First-principles data

## rhombohedral ordered PbS₀.₅Se₀.₅ (R3̄m), neutral sulfur vacancy defect, periodic cell with 28 atoms
DFT-PBE results
calculated largest energy gap near the Fermi level: 0.410 eV
calculated energy gap between occupied and unoccupied states: 0.410 eV
expt.: undoped PbS0.5Se0.5 (alloy, Fm-3m): band gap 0.33 eV (300 K)

## Ta2Nb2C3 (R3m), neutral C vacancy (next to 6 Ta), 28-atom cell
DFT-r2SCAN results
D(E) averaged from about 0.4 eV below to about 0.4 eV above EF: 0.389 states/eV per atom

## tetragonal ordered Hf₀.₂₅Ti₀.₇₅ (P4/mmm), tantalum at the hafnium position, sublattice concentration 1/8
DFT-PBE results
substitution energy: 0.08 eV

## ilmenite-type lithium niobate
DFT-PBE results
elastic tensor component C44: 16.33 GPa
VRH Poisson's ratio: 0.318
isotropic aggregate VP: 5.454 km/s
shear sound speed (polycrystalline): 2.817 km/s
Debye temperature derived from elastic moduli: 416.6 K
expt.: LiNbO3 (R3c): Poisson's ratio 0.25, Debye temperature 503 K (diffraction, niobium-rich crystal, X-ray Debye-Waller factor); LiNbO3 (trigonal, R3c): longitudinal speed of sound 6.617 km/s (single crystal, 293 K, Hill average of single-crystal constants, adiabatic, resonance), transverse speed of sound 3.777 km/s (single crystal, 293 K, Hill average of single-crystal constants, adiabatic, resonance)

## anti-La2O3-type Mg₃Sb₂, neutral interstitial fluorine, 30-site supercell, μ_Mg at the Mg-rich limit
AM05 results
remark: doubtful: it includes the strain energy of another functional's geometry
defect formation enthalpy ΔHf: -3.49 eV

## hexagonal Co₂Pd (P6̄m2), gold at the palladium position, 12.5% Au doping
DFT-PBEsol results
cell length a: 2.603 angstrom
c-axis length: 12.38 angstrom
doped-site bond distance d_avg, averaged over the 12 nearest neighbours: 2.627 angstrom
relative change in mean atomic volume: 1.011 %

## beta-mercury sulfide (F4̄3m), (110) surface plane, film 16.7 angstroms in thickness
DFT-HSE06 results
ionization potential (IP): 6.08 eV
expt.: HgS (phase not stated): ionisation energy 5.9 eV (photoelectric threshold)

## tetragonal PdPt₃SiGe₃ (I4mm)
PW91 results
D(E) averaged from about 0.4 eV below to about 0.4 eV above EF: 0.209 states/eV per atom

## orthorhombic InAl₂P₂As (Imm2)
DFT-PBEsol results
average volume per atom: 22.7 Å^3/atom

## monoclinic TiSiO₄ (titanium orthosilicate) (C2), bismuth at the titanium position, sublattice concentration 1/6
DFT-PBEsol results
cell spin magnetic moment: 1 μB
largest single-site spin moment (m_max): 0.232 μB

## trigonal ZrTaTe₄ (P3̄m1)
rev-vdW-DF2 results
D(E) averaged from about 0.4 eV below to about 0.4 eV above EF: 0.507 states/eV per atom

## triclinic Bi₃Sb₃Se₄Te₅ (P1), iodine at the selenium position (site 3 of 4), sublattice concentration 1/8
PBE+D3(BJ) results
substitution energy: 0.13 eV

## NbMoSe4 (P-6m2)
GFN1-xTB (tight binding) results
remark: doubtful: it relaxed to a cell whose proportions differ from the given one's by over 8%
D(E) averaged from about 0.4 eV below to about 0.4 eV above EF: 0.581 states/eV per atom

## monoclinic GeSi₂N₄ (P2₁/m), (010) surface plane, film 4.4 angstroms in thickness
PBE+D3 results
ionization potential (IP): 5.91 eV

## 6R-calcium disilicide (R3̄m), indium at the silicon position (site 1 of 2), sublattice concentration 1/16
DFT-r2SCAN results
cell length a: 3.915 angstrom
c-axis length: 30.56 angstrom
doped-site bond distance d_avg, averaged over the 3 nearest neighbours: 2.541 angstrom
relative change in mean atomic volume: 3.092 %

## ordered Sn₀.₅Ge₀.₅O₂, (100) film, ~10 Å thick ({110} of the parent tetragonal lattice)
DFT-PBEsol results
ionization potential (IP): 7.77 eV